{"compound": "rock-salt BaS", "space_group": "Fm-3m", "method": "AM05", "cell volume per atom [Å³/atom]": 32.4, "observed": "volume 32.58 Å³/atom (diffraction)"}